Formula  Space group  Case  observed  Theory  Remark  Result
Co15AgSn4  P4/mmm  -  -  DFT-LDA  -  net spin moment 0.9 μ_B/atom
1T-ZrTe2  P-3m1  +3.6% shear strain between [11-20] and [1-100]  -  r2SCAN+D3(BJ)  -  average nearest-neighbor distance 2.888 angstrom; minimum first-shell distance around Zr 2.888 angstrom; largest Zr–ligand distance in the first coordination shell 2.917 angstrom
Ti7W5  Cmmm  +3% biaxial strain in the (001) plane  -  EAM (force field)  -  volume per atom 17 Å³ per atom
Be2AsN3  Cmc21  -  -  HSE  -  volume per atom 9 Å³ per atom
Bi3NiPt  P21/m  -1.5% strain applied along the [001] axis  -  PET-OMAD-S (machine-learned potential)  -  elastic strain energy 0.960 meV per atom; uniaxial stress (tension positive) -0.885 GPa
SrNiPdGaSi  Pma2  -  -  MACE-MPA-0 (machine-learned potential)  -  formation energy from the elements -0.6 eV atom⁻¹
Mo4W5  C2/m  -1% isotropic strain within the (001) plane  -  GGA-PBEsol  -  near-Fermi-level density of states (DOS, window half-width ≈ 0.2 eV) 0.523 states/eV per atom; elastic strain energy 5.701 meV per atom; mean in-plane stress σ∥ (positive = tensile) -5.724 GPa
C22H10Cl4N2  P-1  -  volume = 12.57 Å³/atom (174 K, diffraction)  BEEF-vdW  -  volume per atom 14 Å³ per atom
L10 FeNi  P4/mmm  at 4 GPa  -  GGA-PBEsol  -  volume change -1.837 %
CuO2Tl  P63/mmc  +3% isotropic strain within the (0001) plane  -  r²SCAN  -  volume per atom 16 Å³ per atom
Hg2SSnTe2  P3m1  -  -  PET-MAD-S 1.6 (machine-learned potential)  -  volume per atom 33 Å³ per atom
CLu4Te3  Cmmm  -  -  r²SCAN  -  theoretical density 9.255 g/cm^3; average nearest-neighbor distance 2.679 angstrom; length of lattice vector a 8.344 angstrom; b-axis lattice constant 11.83 angstrom; c 3.980 angstrom; average of the 6 shortest interatomic distances from the Te site 3.077 angstrom
Al4CuIr3  P4/mmm  -  -  DFT-LDA  -  near-Fermi-level density of states (DOS, window half-width ≈ 0.4 eV) 0.223 states/eV per atom
Ag4Al2Y3  C2/m  -  -  r2SCAN+SOC  -  volume per atom 22 Å³ per atom
Mn2N  P63/mmc  -  -  PBEsol+DMFT  -  long-time d-shell moment in the paramagnet (maximum over sites) 0.424 μB; maximum equal-time d-shell moment 2.032 μB; quasiparticle mass renormalisation 1.532
F18GeSn2Sr3  R32  -  -  HSE  -  calculated minimum direct band gap 7.968 eV; median of the optical transition energies 16.62 eV
ordered Mg0.5Cd0.5Te  Amm2  +2% strain applied along the [010] axis  -  r²SCAN  -  onset of the high-absorption region (α ≥ 10/μm) 2.839 eV; power reflection coefficient at 589 nm 22.92 %; 589 nm refractive index 2.825; optical extinction coefficient at a wavelength of 589 nm 0.173; 193 nm refractive index 1.716; optical extinction coefficient at a wavelength of 193 nm 2.488
ScGe3  P63/mmc  -  -  PET-OMat-S (machine-learned potential)  -  elastic stiffness coefficient c11 125.9 GPa; elastic stiffness coefficient c12 67.13 GPa; elastic stiffness coefficient c13 41.92 GPa; elastic stiffness coefficient c33 80.97 GPa; elastic stiffness coefficient c44 -0.24 GPa
Cr  Im-3m  -0.5% biaxial strain in the (001) plane  -  DFT-LDA  -  near-Fermi-level density of states (DOS, window half-width ≈ 0.2 eV) 0.676 states/eV per atom; Fermi velocity averaged over the Fermi surface 5.562 10⁵ m/s; elastic strain energy 1.073 meV per atom; mean in-plane stress σ∥ (positive = tensile) -3.189 GPa
Na3AlF6  I4/mmm  at 20 GPa  -  GGA-PBEsol  doubtful  hole effective mass (harmonic mean over directions) 5.139 mₑ
CdCl6Si  R-3  -  -  SevenNet-0+D3(BJ) (machine-learned potential)  -  bulk modulus 29 GPa
IrPSb  P21/c  -0.8% isotropic strain within the (001) plane  -  GGA-PBEsol  -  calculated bandgap 1.0 eV
SnGe3  R3m  at 1 GPa  -  r²SCAN  -  volume change -1.576 %
Co4Mo3Sn2  P-3m1  +2.25% [1-100]/[0001] shear strain  -  GGA-PBEsol  -  net spin moment 0.6 μ_B/atom
ilmenite NiO3Ti  -  under 8 GPa  NiO3Ti (R-3) at ambient pressure: volume = 10.08 Å³/atom (diffraction)  SevenNet-0 (machine-learned potential)  -  volume per atom 10 Å³ per atom
CoNi7Pd3Pt  Pmm2  at the lattice parameters of Fe3CoPtNi7  -  r²SCAN  -  average nearest-neighbor distance 2.490 angstrom; average of the 12 shortest interatomic distances from the Pd site 2.523 angstrom
HfNbPtS6  P3m1  -4.5% isotropic strain within the (0001) plane  -  r2SCAN+D3(BJ)  -  length of lattice vector a 3.355 angstrom; c 17.49 angstrom; theoretical density 6.415 g/cm^3; average nearest-neighbor distance 2.434 angstrom; minimum first-shell distance around Nb 2.468 angstrom; largest Nb–ligand distance in the first coordination shell 2.468 angstrom
luzonite (AsCu3S4)  -  +2.4% isotropic strain within the (100) plane  unstrained AsCu3S4 (Pmn21): volume = 18.27 Å³/atom (diffraction)  PET-OMAD-S (machine-learned potential)  -  volume per atom 18 Å³ per atom
Ga4In3P5As2  R3m  -3% biaxial strain in the (0001) plane  -  PET-MAD-S 1.6 (machine-learned potential)  -  elastic strain energy 20.18 meV per atom; mean in-plane stress σ∥ (positive = tensile) -4.849 GPa
AlIr4Mn2Tl  P4/mmm  -  -  r²SCAN  not the ground state  net spin moment 0.9 μ_B/atom
Ag2GaSbTe4  Aem2  -  -  r²SCAN  doubtful  electron effective mass m* 0.43 mₑ
C5N4  R3c  at 3 GPa  -  PBEsol+D3(BJ)  -  volume per atom 11 Å³ per atom